| Crystal | Symmetry | System | measured | Functional | Remark | Result |
|---|---|---|---|---|---|---|
| TiSi₆C₇ | No. 160 | under uniaxial strain of +1.5% in the [0001] direction | - | PET-OMat-S (machine-learned potential) | - | cell volume per atom 11.0 Å³ per atom |
| WSeTe | - | sheet | - | MACE-MPA-0 (machine-learned potential) | - | lowest ω_opt(Γ) (< 0 if imaginary) 132.3 cm-1 |
| ordered HfS₀.₅Se₁.₅ | No. 164 | (0001) biaxial strain, ε = +2% | unstrained HfS0.5Se1.5 (alloy, P-3m1): band gap 1.35 eV (300 K, optical absorption edge) | HSE06@PBE | - | computed minimum direct band gap 2.220 eV |
| Cd₃MgS₂Se₂ | No. 35 | - | - | PBEsol | - | cell volume per atom 25.8 Å³ per atom |
| PtNi3Ge4 | P4/mmm | - | - | RPBE | - | DOS near EF (about ±0.2 eV) 0.590 states/eV per atom |
| Ge5SiN8 | F-43m | +3% biaxial strain in the (111) plane | - | PBE | doubtful | orientationally averaged effective hole mass (harmonic average) 0.749 m₀ |
| In₆PNAs₄ | No. 25 | (001) biaxial strain, ε = -1.2% | - | PBEsol | - | cell volume per atom 24.9 Å³ per atom |
| SnSi₂ | No. 44 | - | - | PBE | - | computed band gap Eg 0.27 eV |
| ordered In₀.₅Ga₀.₅S | - | sheet, +1% uniaxial strain along the shortest lattice vector | - | PBE | doubtful | shortest Ga–X distance (X in the first shell) 2.335 Å |
| In3Al2P5 | I-4m2 | -2% biaxial strain in the (001) plane | - | GFN1-xTB (tight binding) | - | cell volume per atom 24.0 Å³ per atom |
| Li₄Rh₂ZnPb | No. 160 | - | - | MACE-MPA-0 (machine-learned potential) | - | incompressibility 66 GPa |
| wurtzite CdS | No. 186 | - | volume 25.12 Å³/atom (diffraction) | PBE | - | cell volume per atom 25.9 Å³ per atom |
| cubic spinel CuRh₂O₄ | - | under uniaxial strain of +1.5% in the [110] direction | - | AM05 | doubtful | DOS near EF (about ±0.4 eV) 0.653 states/eV per atom; degree of spin polarisation around EF -16.84 % |
| ordered Si₀.₇₅Sn₀.₂₅ | No. 115 | - | - | r2SCAN | without LO-TO splitting | highest Γ-point phonon frequency 458 cm-1 |
| Ga₂B₂N₃As | No. 25 | at p = 3 GPa | - | rVV10 | - | computed band gap Eg 0.58 eV |
| ordered InTe₀.₅Se₀.₅ | No. 8 | sheared by +1.12% between the [001] and [010] axes | - | rev-vdW-DF2 | doubtful: the gap is so narrow that the bands may be crossed or inverted | computed minimum direct band gap 0.084 eV |
| SiCO₄ | No. 65 | - | - | PBE+D3(BJ) | doubtful | orientationally averaged effective hole mass (harmonic average) 1.659 m₀ |
| CuH₂AsO₄ | No. 33 | - | - | PBE | - | cell parameter a 7.155 Å; length of lattice vector c 7.088 Å; density 3.271 g cm⁻³; mean nearest-neighbour (NN) spacing 1.376 Å; shortest O–X distance (X in the first shell) 1.002 Å; largest O–ligand distance in the first coordination shell 1.715 Å |
| Y₃ScIn₄Ga₄N₁₂ | No. 156 | - | - | PBEsol | without LO-TO splitting | highest Γ-point phonon frequency 606 cm-1 |
| TiCoNi2Al4 | Pm | - | - | WC | - | ΔHf -0.30 eV/atom |
| Zn₅S₂Se₂Te | No. 160 | (0001) biaxial strain, ε = +1.6% | - | PET-OMat-S (machine-learned potential) | - | E_strain 4.167 meV per atom; mean biaxial stress (tension positive) 1.733 GPa |
| Sb | No. 221 | - | a = 3.16 Å (diffraction); Sb (grey, R-3m): density 6.69 g/cm³ | r2SCAN | - | cell parameter a 3.087 Å; density 6.873 g cm⁻³; mean nearest-neighbour (NN) spacing 3.087 Å |
| Co4NiSi10 | I4/mmm | -2% biaxial strain in the (110) plane | - | PBEsol | - | cell volume per atom 12.4 Å³ per atom |
| Mg2CdZnO4 | C2/m | +2% biaxial strain in the (100) plane | - | CHGNet 0.3.0 (machine-learned potential) | - | cell volume per atom 11.2 Å³ per atom |
| Cd₂ZnTe₃ | No. 119 | under uniaxial strain of -3% in the [001] direction | - | LDA | - | electron effective mass m* 0.06 m₀ |
| ScTaO4 | P-4m2 | - | - | WC | doubtful: it includes the strain energy of another functional's geometry | ΔHf -3.24 eV/atom |
| BaSrZr₂O₆ | No. 160 | - | - | LDA | - | cell volume per atom 14.0 Å³ per atom |
| BiSbSTe₂ | - | sheet, biaxially strained in plane by +1% | - | revPBE | - | computed band gap Eg 0.76 eV |
| AuCr₂GaO₄ | No. 12 | (001) biaxial strain, ε = +1% | - | PBEsol | not the ground state | cell volume per atom 11.6 Å³ per atom |
| β1-K₂ThF₆ | - | - | - | PBEsol | - | cell volume per atom 15.7 Å³ per atom |
| WZ GaAs | - | (0001) biaxial strain, ε = -2.4% | - | LDA | - | E_strain 14.71 meV per atom; mean biaxial stress (tension positive) -4.614 GPa |
| ZnO | No. 194 | - | - | r2SCAN+rVV10 | - | total energy per atom referenced to the zinc-blende (B3) structure 296.2 meV per atom |